Task: estimate the r²SCAN result for FeGeO3 (P-1).
Answer: density-of-states mass of the electrons 6.34 mₑ, electron mass in the lightest direction 4.06 mₑ, electron mass in the heaviest direction 15.4 mₑ, electrons' distance to the next band at their edge 0.39 eV, density-of-states mass of the holes 1.93 mₑ and hole mass in the lightest direction 1.69 mₑ

Task: estimate the r²SCAN+rVV10 result for ordered Hg0.5Zn0.5As2 (No. 22).
Answer: volume 23.2 Å³ per atom

Q: What does r²SCAN give for Mg2ScNbO6 (No. 146)?
A: The volume is 10.9 Å³ per atom.

Q: What does r²SCAN give for cubic LaOF (No. 216)?
A: The electronic permittivity is 3.54, the lowest optical vibration at Γ is 231 cm⁻¹ and the highest vibration at Γ, with the longitudinal shift is 497 cm⁻¹.

Task: estimate the r²SCAN result for Ba(N3)2 (P21/m).
Answer: electronic permittivity 2.93, lowest optical vibration at Γ 43 cm⁻¹, highest vibration at Γ, with the longitudinal shift 2240 cm⁻¹ and mean frequency of the polar vibrations 136 cm⁻¹

Task: estimate the linear response in PBEsol result for NbBeZn (No. 74).
Answer: electron-phonon coupling λ 0.24

Q: What does r²SCAN+rVV10 give for RaZrS3 (No. 221)?
A: The density is 5.36 g/cm³, the energy above competing phases is 6 meV/atom and the cohesive energy is 5.50 eV/atom.

Task: estimate the a learned potential, Reuss's bound at 300 K, on a structure that the potential relaxed and DFT didn't result for YPdSn (F-43m).
Answer: Reuss bulk modulus at 300 K by a learned potential 89.6 GPa

Task: estimate the r²SCAN result for Ca2Zr2S5 (No. 164).
Answer: energy of formation -2.00 eV per atom

Task: estimate the r²SCAN+rVV10 result for Na3SbS4 (No. 217).
Answer: lowest optical vibration at Γ 63 cm⁻¹, highest vibration at Γ, with the longitudinal shift 400 cm⁻¹ and mean frequency of the polar vibrations 78 cm⁻¹

Task: estimate the r²SCAN result for NaPd2In (No. 139).
Answer: shear modulus 36 GPa and Young's modulus 95 GPa

Task: estimate the r²SCAN with independent particles and HSE06's gap, where absorption reaches 1 per μm result for RbSbO2 (No. 15).
Answer: photon energy at which absorption reaches 1 per μm 3.46 eV

Task: estimate the r²SCAN result for IrNbO2Cl4 (No. 12).
Answer: electronic permittivity 5.29

Task: estimate the r²SCAN+rVV10 result for RhTe2 (No. 12).
Answer: volume 23.7 Å³ per atom
In the lab, RhTe2 (Pa-3) shows a volume of 22.27 Å³/atom (diffraction).

Q: What does r²SCAN+rVV10 give for ikunolite (Bi4S3) (R-3m)?
A: The density is 7.76 g/cm³, the energy above competing phases is 42 meV/atom, the cohesive energy is 3.06 eV/atom and the states at Fermi level is 0.12 per eV per atom.
Experimentally, it has a density of 7.97 g/cm³ (ikunolite, natural mineral, about 8% of S replaced by Se, X-ray cell).

Task: estimate the r²SCAN result for NaLi2Cu3N2 (No. 5) (temperature: 300).
Answer: ratio of the best direction's lattice thermal conductivity to the worst's at 300 K by the Boltzmann equation in r2SCAN 1.59, mean lattice thermal conductivity with one isotope of each element at 300 K by the Boltzmann equation in r2SCAN 3.97 W/(m K), share of the lattice thermal conductivity that is tunnelling between modes at 300 K by the Boltzmann equation in r2SCAN 5 % and share of the heat-carrying phonons' scattering that is by four-phonon collisions at 300 K by the Boltzmann equation in r2SCAN 8 %

Q: What does r²SCAN, of the electrons alone give for TlBiGe2Se6 (P1)?
A: The birefringence is 0.425 and the refractive index is 2.926.

Task: estimate the GGA-PBEsol result for LaMg2 (No. 194).
Answer: resistivity at 300 K of a square wire 8 nm wide 207.1 μΩ cm

Task: estimate the r²SCAN result for PdAu (R-3m).
Answer: plasma energy in r2SCAN 5.97 eV, resistivity at 300 K of a square wire 8 nm wide in r2SCAN 12.0 μΩ cm, phonon-limited resistivity at 77 K by Ziman's formula in r2SCAN 0.72 μΩ cm, rise of the phonon-limited resistivity with temperature at 300 K in r2SCAN 0.35 % per K, Drude lifetime of the electrons at 300 K in r2SCAN 35.4 fs and ratio of the highest to the lowest resistivity by direction 1.22

Q: What does LDA give for NbPtSn (No. 194)?
A: The volume is 17.2 Å³ per atom.

Q: What does r²SCAN, of the electrons alone, at long wavelengths give for double perovskite Cs2NaBiCl6?
A: The refractive index is 1.710 and the birefringence is 0.000.

Task: estimate the r²SCAN+rVV10 result for NbTe (P-6m2).
Answer: energy of formation -0.24 eV per atom

Q: What does r²SCAN give for Ti2Nb3 (No. 139)?
A: The density is 7.10 g/cm³ and the states at Fermi level is 1.92 per eV per atom.

Q: What does r²SCAN give for LiN2 (No. 194)?
A: The density is 2.06 g/cm³, the cohesive energy is 4.00 eV/atom and the states at Fermi level is 0.353 per eV per atom.